Simulation summary

We ran vdW-DF2 on AlB2-type lutetium diboride in No. 191 and found that its lattice parameter along the a axis is 3.261 Å and its c-axis length is 3.790 Å. Experiment gives LuB2 (P6/mmm) a = 3.246, c = 3.704 Å (hexagonal). We ran r2SCAN+D3 on LuSi in Cmcm and found that its volume per atom is 20 A^3/atom. When C14 YOs2 in P63/mmc is calculated with HSE06, the Os spin moment is 0.19 Bohr magnetons. We ran revPBE on C15 V₂Zr in No. 227 and found that its V spin moment is 0.00 Bohr magnetons. We ran BLYP on barium zinc oxysulfide (BaZnOS) in No. 63 and found that its enthalpy of formation is -1.9 eV/atom. We ran PBE0 on Mo₁₀Ag₆O₃₃ in No. 2 (remark: it relaxed far from the starting structure) and found that its electronic part of the relative permittivity (ε_el) is 3.91. When β-NaFeO2-type lithium selenogallate (at the r2SCAN geometry) is calculated with an optimally tuned hybrid with spin-orbit coupling, the calculated min. direct gap is 3.76 eV. In the lab, it shows a band gap of 3.57 eV. When potassium tetrathioantimonate (K₃SbS₄) in No. 36 is calculated with HSEsol, the enthalpy of formation is -1.0 eV/atom. We ran optB88-vdW on Cu3SbSe4 in I-42m and found that its c33 is 74.9 GPa, its c44 is 25.7 GPa and its c66 is 23.7 GPa. When Sn₃HgCs₂S₈ in No. 19 is calculated with HSE06, the enthalpy of formation is -0.7 eV/atom. We ran RPBE on WTe2 in Pmn21 (remark: it relaxed far from the starting structure) and found that its lattice parameter along the a axis is 3.537 Å, its lattice constant b is 6.363 Å and its c-axis length is 19.254 Å. Experimentally, it has a = 3.496, b = 6.282, c = 14.073 Å (orthorhombic Td, earlier experimental lattice parameter, on the paper's own axes). When orthorhombic strontium bismuth niobium oxide is calculated with r2SCAN, the lattice parameter along the a axis is 24.989 Å, the lattice constant b is 5.571 Å and the c-axis length is 5.587 Å. Experiment gives it a = 25, b = 5.506, c = 5.506 Å (diffraction, on the paper's own axes). We ran HISS on BaPdI₄O₁₂ in No. 1 (at the r2SCAN geometry) and found that its calculated band gap E_g is 4.9 eV. In the lab, it shows a band gap of 1.97 eV (UV-vis diffuse reflectance). We ran G0W0@r2SCAN on KSi₂P₃ in No. 15 (at the r2SCAN geometry) and found that its calculated band gap E_g is 2.0 eV. We ran RPBE on dolomite calcium magnesium dicarbonate and found that its enthalpy of formation is -2.0 eV/atom. Measurements on it find a formation enthalpy of -2324.5 kJ/mol (dolomite, 298 K). When perovskite holmium orthocobaltite (lattice parameters and atomic positions from r2SCAN+U) is calculated with CAM-B3LYP (remark: 4f levels left out), the calculated band gap E_g is 6.5 eV.